| Formula | Symmetry | Case | measured | Theory | Result |
|---|---|---|---|---|---|
| NiLiF$_{4}$ | Cmm2, No. 35 | - | - | r2SCAN+U | formation energy per atom -2.31 eV/atom |
| CI$_{6}$Cl$_{3}$ | Cm, No. 8 | - | - | hybrid DFT (HSE06) | calculated E$_{g}$^dir 1.96 eV |
| K$_{2}$CdN$_{12}$ | C222, No. 21 | - | - | DFT (r2SCAN) | average volume per atom 17.8 A^3/atom |
| pyrite-type SnO2 | Pa-3 | - | - | r2SCANh | magnetic moment per atom 0.00 Bohr magnetons per atom |
| NaIrTe2 | R-3m | - | - | DFT (r2SCAN) | magnetic moment per atom 0.00 Bohr magnetons per atom |
| HgCl | I4/mmm | - | - | hybrid DFT (HSE06) | calculated E$_{g}$^dir 3.94 eV |
| NbBaKO$_{4}$ | C2/m, No. 12 | compare: mixture | - | RPBE | V$_{0}$ (RPBE) 20.24 A^3/atom; RPBE formation energy -2.548 eV/atom |
| NaFeF3 | Pnma | - | ordered moment 4.242 μB (for Fe, powder neutron diffraction) | r2SCAN+rVV10 | maximum local magnetic moment 3.38 Bohr magnetons; volume magnetization μ$_{0M}$ 0.00 T; energy of the lowest non-ferromagnetic order relative to the ferromagnetic state -41 meV per magnetic atom |